Simulation summary

We ran r2SCAN on Cu2HgSnS4 in I-42m and found that its density is 5.59 g/cm³, its energy above competing phases is 6 meV/atom, its cohesive energy is 3.30 eV/atom and its states at Fermi level is 0.00 per eV per atom. Experimentally, it has a density of 5.56 g/cm³ (tetragonal, directly measured, not X-ray).
We ran r2SCAN on Mg5SeS4 in No. 166 and found that its formation energy is -1.6 eV per atom.
We ran r2SCAN on CoRuS4 in P21/c and found that its shear modulus is 99 GPa and its Young's modulus is 241 GPa.
When MoNi4 in I4/m is calculated with r2SCAN, the calculated band gap is 0.0 eV. Experiment gives it a band gap of 0 eV (metallic, no gap).
When Nb4CrSi3 in No. 140 is calculated with r2SCAN, the density is 6.89 g/cm³, the energy above competing phases is 2 meV/atom, the cohesive energy is 6.02 eV/atom and the states at Fermi level is 0.40 per eV per atom.
We ran r2SCAN, quasi-harmonic to first order on NbPd2 in Immm and found that its mean linear thermal expansion at 300 K by r2SCAN is 9.6 10⁻⁶/K, its mean linear thermal expansion from 300 to 1000 K by r2SCAN is 10.0 10⁻⁶/K, its mean Grüneisen parameter at 300 K by r2SCAN is 2.30 and its thermal pressure coefficient at 300 K by r2SCAN is 5.92 MPa/K.
When Ba2NiSi3 in No. 189 is calculated with r2SCAN, the density is 4.73 g/cm³, the energy above competing phases is 2 meV/atom, the cohesive energy is 4.34 eV/atom and the states at Fermi level is 0.43 per eV per atom.
We ran r2SCAN on the (12-32) face of LiMg8Au6 in No. 148 and found that its surface energy is 0.9 J/m².
When magnesium metaborate (MgB2O4) in No. 60 (temperature: 300) is calculated with HSE06, the lattice thermal conductivity in its best direction at 300 K by the Boltzmann equation in HSE06 is 12.22 W/(m K), the mean lattice thermal conductivity with one isotope of each element at 300 K by the Boltzmann equation in HSE06 is 7.05 W/(m K), the share of the heat-carrying phonons' scattering that is by four-phonon collisions at 300 K by the Boltzmann equation in HSE06 is 12.0 %, the free path beyond which half of the heat is carried at 300 K by the Boltzmann equation in HSE06 is 6.5 nm, the lattice thermal conductivity along a at 300 K by the Boltzmann equation in HSE06 is 3.74 W/(m K) and the lattice thermal conductivity along b at 300 K by the Boltzmann equation in HSE06 is 12.22 W/(m K).
We ran r2SCAN with spin-orbit coupling on Bi2SeS2 in No. 160 and found that its spin splitting at the conduction edge in r2SCAN is 60 meV, its linear coefficient of the conduction edge's spin splitting in r2SCAN is 1.49 eV Å, its share of Rashba's pattern in the conduction edge's spins in r2SCAN is 100 %, its share of the conduction edge's spins on one axis in r2SCAN is 50 %, its overall share of the conduction edge's spins on one axis in r2SCAN is 50 % and its valley splitting of the valence edge in r2SCAN is 0.000 meV.
When CaVO2 in No. 166 is calculated with r2SCAN, the density is 4.46 g/cm³, the energy above competing phases is 36 meV/atom and the cohesive energy is 5.83 eV/atom.
We ran r2SCAN on Ca4PtO6 in No. 167 and found that its calculated band gap is 2.9 eV.